{"compound": "Zn2Rh4TiGe", "space_group": "P4/mmm", "system": "P4/mmm site ordering, fraction of unlike pairs = 67%", "method": "SevenNet-l3i5 (machine-learned potential)", "configurational energy relative to the ordered P4/mmm structure containing 100% unlike pairs [meV per atom]": 10.61}
{"compound": "La2Fe2O3S2", "space_group": "I4/mmm", "system": "spins alternating (101) planes", "method": "HSE06", "max. atomic spin moment ms [Bohr magnetons]": 3.527, "experiment": "La2Fe2O3S2 (anti-Sr2MnO2Mn2Sb2 type, tetragonal, I4/mmm): ordered moment 3.3 μB (for Fe, 1.8 K, neutron powder diffraction)"}
{"compound": "AgBC4N4 (silver tetracyanoborate)", "space_group": "P-43m", "system": "at a pressure of 6 GPa", "method": "PET-OMat-S (machine-learned potential)", "average volume per atom [Å^3/atom]": 17}
{"compound": "C5H16N2O10P2", "space_group": "P-1", "method": "HSE06+D3(BJ)", "calculated lowest direct bandgap [eV]": 5.760}
{"compound": "PdCaPO6", "space_group": "P312", "system": "(0001)-plane biaxial strain: -3.6%", "method": "r²SCAN", "perpendicular strain ε⊥ along the (0001) normal [%]": 3.623}
{"compound": "ReNb8", "space_group": "I4/mmm", "method": "r2SCAN+rVV10", "mean density of states in a window of roughly ±0.2 eV centred on EF [states/eV per atom]": 1.105}
{"compound": "SiGe", "space_group": "Cm", "method": "r²SCAN", "density ρ [g cm⁻³]": 3.630, "mean distance to the closest neighbouring atom [angstrom]": 2.377, "a [angstrom]": 10.90, "b lattice parameter [angstrom]": 3.913, "unit cell dimension c [angstrom]": 12.97, "lattice parameter β (conventional cell) [°]": 90.27}
{"compound": "PrRbSe2", "space_group": "R-3m", "system": "at a pressure of 1 GPa", "method": "HSE06", "max. atomic spin moment ms [Bohr magnetons]": 1.985}
{"compound": "Ba3SrRh2O8", "space_group": "P-3m1", "method": "GGA-PBEsol", "calculated VBM–CBM gap [eV]": 0.0}
{"compound": "PdSe2 (palladium diselenide)", "space_group": "Pa-3", "method": "GGA-PBEsol", "a [angstrom]": 6.155, "density ρ [g cm⁻³]": 7.530, "mean distance to the closest neighbouring atom [angstrom]": 2.488, "shortest Pd–X distance (X in the first shell) [angstrom]": 2.573, "distance from palladium to the furthest atom in its first coordination sphere [angstrom]": 2.573, "experiment": "PdSe2 (distorted pyrite-type orthorhombic, Pbca): density 6.77 g/cm³"}
{"compound": "Ni6CrGe", "space_group": "P4/mmm", "method": "AM05", "net spin moment [Bohr magnetons per atom]": 0.2}
{"compound": "Ta2B (ditantalum boride)", "space_group": "I4/mcm", "system": "(001)-plane biaxial strain: +4.5%", "method": "rSCAN", "mean density of states in a window of roughly ±0.2 eV centred on EF [states/eV per atom]": 0.499}
{"compound": "L12 Rh3V", "system": "(001)-plane biaxial strain: -0.8%", "method": "PBEsol+SOC", "average Fermi velocity [10⁵ m/s]": 4.736}
{"compound": "HgNiF6", "space_group": "R-3", "method": "GGA-PBEsol", "calculated VBM–CBM gap [eV]": 1.1}
{"compound": "In4CuNi2", "space_group": "R-3m", "method": "HSE06", "mean density of states in a window of roughly ±0.2 eV centred on EF [states/eV per atom]": 0.385}
{"compound": "CuK4Br5", "space_group": "R3m", "method": "GGA-PBEsol", "electron effective mass m* [m_0]": 0.48}
{"compound": "SnTi3", "space_group": "Cmcm", "system": "at a pressure of 4 GPa", "method": "HISS", "average volume per atom [Å^3/atom]": 17}
{"compound": "CoMnV6", "space_group": "Cmmm", "system": "at a pressure of 5 GPa", "method": "HSE06", "mean density of states in a window of roughly ±0.4 eV centred on EF [states/eV per atom]": 0.619}
{"compound": "C16H11IO", "space_group": "P1", "method": "r2SCAN+D3(BJ)", "remark": "doubtful", "electron effective mass m* [m_0]": 4.89}
{"compound": "CrNi2Al3", "space_group": "P4/mmm", "method": "MACE-MPA-0 (machine-learned potential)", "remark": "not the ground state", "average volume per atom [Å^3/atom]": 13}
{"compound": "K2H4FeS2O10", "space_group": "P-1", "method": "HSE06", "max. atomic spin moment ms [Bohr magnetons]": 3.711}
{"compound": "PbNa2F2I4", "space_group": "I4/mmm", "method": "GGA-PBEsol", "calculated VBM–CBM gap [eV]": 0.0}
{"compound": "Mg4TaNbO9", "space_group": "P3c1", "method": "GGA-PBEsol", "average volume per atom [Å^3/atom]": 11}
{"compound": "C9H9NO2", "space_group": "P-1", "system": "-2.4% biaxial strain in the (001) plane", "method": "HSE06+D3", "distance from nitrogen to the furthest atom in its first coordination sphere [angstrom]": 1.024, "perpendicular strain ε⊥ along the (001) normal [%]": 2.596}